Simulation summary

Nb3GaSi (#65)
functional: r2SCAN
density: 7.67 g/cm³
energy above competing phases: 2 meV/atom
cohesive energy: 5.97 eV/atom
states at Fermi level: 0.35 per eV per atom

AgGa(SeO4)2 (R-3)
functional: r2SCAN+rVV10
net moment: 0.00 μB/atom

LaNbGe3 (#194)
functional: r2SCAN
bulk modulus: 109 GPa

AgGaGeTe4 (#82)
functional: the RPA on the volume (on r2SCAN's orbitals)
volume by the RPA: 30.67 Å³ per atom

Mg5Se4S (I-4)
functional: r2SCAN
volume: 25.5 Å³/atom

HfZn3Ga3 (#166), (10-17) slab
functional: r2SCAN
surface energy: 1.18 J/m2

Zn2SnSiP4 (I-4)
functional: r2SCAN
net moment: 0.00 μB/atom

Mg4Cu (#87)
functional: r2SCAN
volume: 19.4 Å³/atom

Fe4Ni (#166)
functional: r2SCAN
largest atomic moment: 2.98 μB
magnetisation: 2.42 T
size of the spin polarisation at Fermi level: 55 %
lead of parallel spins over the best other order: 138 meV per magnetic atom
lab value: Fe0.8Ni0.2 (alloy): saturation moment per atom = 2.22 μB

fluorite-type SrCl2 (Fm-3m)
functional: r2SCAN+rVV10
volume: 28.0 Å³/atom
lab value: volume = 28.30 Å³/atom (diffraction)

Gd2S3-type Sc2O3, (100) slab
functional: r2SCAN
surface energy: 0.80 J/m2

Co2Te3O8 (C2/c)
functional: HSE06
largest atomic moment: 2.60 μB
magnetisation: 0.00 T
lead of parallel spins over the best other order: -13 meV per magnetic atom

Ca9Cu2Zn4O14 (#12)
functional: derived from DFT (r2SCAN)
band gap of the r2SCAN run from which G0W0 starts: 2.53 eV

Nb2Mn3Co (#194), double counting: fixed, bands: r2scan, kelvin: 300
functional: r2SCAN+DMFT at 300 K with a fixed double counting
magnetic ions' share of the states at the poorer edge of the gap by DMFT, taken as 0 if there is no gap or a wide band sets it: 0.00 %

MnNi6Al (#123)
functional: r2SCAN
density: 8.15 g/cm³
energy above competing phases: 8 meV/atom
cohesive energy: 4.63 eV/atom
states at Fermi level: 0.48 per eV per atom

Fe3Pt4Al (#47)
functional: r2SCAN
bulk modulus: 211 GPa

Mn5Os3 (#65)
functional: r2SCAN
volume: 13.5 Å³/atom

Mn3Ga2Al2 (Cmmm), double counting: fixed, bands: r2scan, kelvin: 600
functional: r2SCAN+DMFT at 600 K with a fixed double counting
magnetic ions' share of the states at the poorer edge of the gap by DMFT, taken as 0 if there is no gap or a wide band sets it: 0.00 %

Li4FeSbO6 (C2), (001) surface
functional: r2SCAN+U
surface energy: 0.92 J/m2

Zr3Co (#63)
functional: r2SCAN
energy of formation: -0.14 eV/atom

Nb2MnFe3 (#194)
functional: r2SCAN
largest atomic moment: 2.79 μB
magnetisation: 0.30 T
size of the spin polarisation at Fermi level: 5 %
lead of parallel spins over the best other order: -48 meV per magnetic atom

wurtz-stannite Ag2CdGeS4
functional: r2SCAN+rVV10
energy of formation: -0.43 eV/atom

Ti3MoRh (#107)
functional: r2SCAN
volume: 15.5 Å³/atom

AlHf4N3 (#221)
functional: r2SCAN
shear modulus: 119 GPa
Young's modulus: 296 GPa